Calculated properties

formula  symmetry  case  method  remark  result  experiment
AuCo<sub>2</sub>Sn<sub>2</sub>  No. 51  -  SCAN  -  theoretical band gap 0.00 eV  -
Pd6AuCu  P4/mmm  -  PET-MAD-S 1.6 (machine-learned potential)  -  shear modulus (Hill average) 43.27 GPa; Young's modulus (Hill average) 119.1 GPa; elastic constant C11 193.7 GPa; elastic constant C12 143.5 GPa; elastic constant C13 144.0 GPa; elastic constant C33 197.6 GPa  -
C10H4Br4N2  Cc  -  rVV10  -  hole mass (harmonic mean over directions) 4.883 m_e  -
AgFe2SbTe4  Aem2  -2.4% biaxial strain in the (001) plane  GGA-PBEsol  -  theoretical band gap 0.00 eV  -
BaRuSbO<sub>6</sub>  No. 149  -  GGA-PBEsol  -  volume 15.3 Å³ per atom  -
K<sub>3</sub>AuS<sub>2</sub>  No. 155  -  SG4  doubtful: the cell is unstable against strain in DFT  elastic constant C11 19.48 GPa; elastic constant C12 15.94 GPa; elastic constant C13 11.74 GPa; elastic constant C33 25.64 GPa; elastic constant C44 -4.49 GPa  -
SbSeO  No. 139  -  HSE  -  theoretical band gap 0.52 eV  -
ScTi<sub>5</sub>N<sub>6</sub>  No. 12  at 8 GPa  WC  -  theoretical band gap 0.00 eV  -
AlB2-type yttrium diboride  -  -  r²SCAN  -  volume 12.1 Å³ per atom  volume 12.12 Å³/atom (diffraction)
NbSn3S5Se3  Cm  -  GGA-PBEsol  -  density of states within about 0.4 eV of the Fermi level 0.302 states/eV per atom  -
AgCdAlTe<sub>3</sub>  No. 8  -0.8% biaxial strain in the (001) plane  HSE  -  mean electron mass 0.13 electron masses  -
Rh<sub>2</sub>GaAs  No. 26  -  r²SCAN+SOC  -  density of states within about 0.2 eV of the Fermi level 0.453 states/eV per atom  -
ordered In<sub>0.5</sub>Ga<sub>0.5</sub>As<sub>0.5</sub>Sb<sub>0.5</sub>  No. 123  -  DFT-LDA  -  density of states within about 0.2 eV of the Fermi level 0.528 states/eV per atom; mean Fermi velocity 8.556 10⁵ m/s  -
CrFCl<sub>2</sub>  No. 71  +1% biaxial strain in the (001) plane  TASK  -  hole mass (harmonic mean over directions) 2.144 m_e; largest spin moment on one atom 2.932 μB  -
W<sub>4</sub>Al<sub>3</sub>  No. 139  -  WC  -  density of states within about 0.2 eV of the Fermi level 0.482 states/eV per atom  -
NiCo6Pt  P-6m2  -  MACE-MPA-0 (machine-learned potential)  without LO-TO splitting  top optical phonon 249 cm⁻¹  -
CoAuSn6  R-3  -  HSE  -  density of states within about 0.2 eV of the Fermi level 0.412 states/eV per atom  -
Hf<sub>3</sub>GaC  No. 221  -  MS-B86bl  -  energy of formation -0.52 eV per atom  -
HfWSi<sub>2</sub>C<sub>4</sub>  No. 156  P3m1 order with 10% unlike pairs  PET-OMAD-S (machine-learned potential)  -  energy of formation 0.08 eV per atom  -
Mg<sub>2</sub>ZrAu  No. 139  -  r²SCAN  -  density of states within about 0.2 eV of the Fermi level 0.371 states/eV per atom  -
ordered Cs<sub>0.5</sub>Rb<sub>0.5</sub>VN<sub>2</sub>  No. 216  -  BLYP  -  volume 18.8 Å³ per atom  -
ordered Mg<sub>0.5</sub>Hg<sub>0.5</sub>S  No. 26  -  SCAN  -  hole mass (harmonic mean over directions) 0.538 m_e  -
In<sub>4</sub>GaScP<sub>6</sub>  No. 25  -  GGA-PBEsol  -  hole mass (harmonic mean over directions) 0.316 m_e  -
S  I4/mmm  -  r²SCAN+D3(BJ)  -  volume 22.1 Å³ per atom  S (Fddd): volume 25.76 Å³/atom (298 K, diffraction)
YbMn<sub>2</sub>Ge<sub>2</sub>  No. 139  -  SCAN+rVV10  not the ground state; 4f moments left out  density of states within about 0.2 eV of the Fermi level 0.447 states/eV per atom; spin polarisation near the Fermi level -8.60 %; largest spin moment on one atom 3.851 μB  ordered moment 3.03 μB (for Mn, at 10 K, by neutron diffraction, on a powder)
SrCu<sub>3</sub>InSe<sub>4</sub>  No. 40  -  PBE0  -  theoretical smallest direct gap 2.402 eV  -
Pd3Ni13  P-6m2  -  GGA-PBEsol  -  lattice constant a 5.035 Å; lattice constant c 8.205 Å; density 9.978 g/cm³; mean distance to the nearest neighbour 2.465 Å; shortest distance from Pd to its first shell of neighbours 2.518 Å; longest distance from Pd to its first shell of neighbours 2.564 Å  -
FeCuGa<sub>2</sub>  No. 123  +1.2% uniaxial strain along [001]  GGA-PBEsol  -  volume 12.5 Å³ per atom  -
YRu<sub>3</sub>B<sub>2</sub>  No. 191  -  DFT-LDA  -  energy of formation -0.46 eV per atom  -
MgYCu<sub>2</sub>  No. 194  -  SevenNet-0 (machine-learned potential)  without LO-TO splitting  top optical phonon 225 cm⁻¹  -
ordered InSe<sub>1.25</sub>S<sub>0.75</sub>  No. 8  Cm order with 40% unlike pairs  MACE-MPA-0+D3(BJ) (machine-learned potential)  -  volume 24.7 Å³ per atom  -
MgHg2Zn3Te6  Cm  -  mBJ  -  hole mass (harmonic mean over directions) 0.332 m_e  -